{"compound": "Sr2Mn2O5", "space_group": "Ima2", "method": "r²SCAN+U", "largest atom-resolved magnetic moment [μ_B]": 3.19, "spontaneous magnetization [T]": 0.00, "ferromagnetic stabilization energy relative to the lowest competing magnetic order [meV per magnetic atom]": -6, "expt.": "Sr2Mn2O5 (Pbam): ordered moment = 3.44 μB (for Mn, at 20 K, by neutron diffraction, on a powder)"}
{"compound": "Na2FeSiS4", "space_group": "#23", "method": "r2SCAN", "largest atom-resolved magnetic moment [μ_B]": 3.30, "spontaneous magnetization [T]": 0.22, "ferromagnetic stabilization energy relative to the lowest competing magnetic order [meV per magnetic atom]": 0.0}
{"compound": "sodium nickel trifluoride", "space_group": "#221", "method": "r²SCAN+U", "largest atom-resolved magnetic moment [μ_B]": 1.72, "spontaneous magnetization [T]": 0.00, "ferromagnetic stabilization energy relative to the lowest competing magnetic order [meV per magnetic atom]": -84.3, "expt.": "NaNiF3 (orthorhombic, Pnma): ordered moment = 2 μB (for Ni, 4.2 K); NaNiF3 (phase not stated): saturation moment per atom = 0.0118 μB (in a saturating field, 77 K, weak ferromagnetic moment of canted antiferromagnet)"}
{"compound": "CuFeF4", "space_group": "#14", "method": "r²SCAN+U", "largest atom-resolved magnetic moment [μ_B]": 3.47, "spontaneous magnetization [T]": 0.00}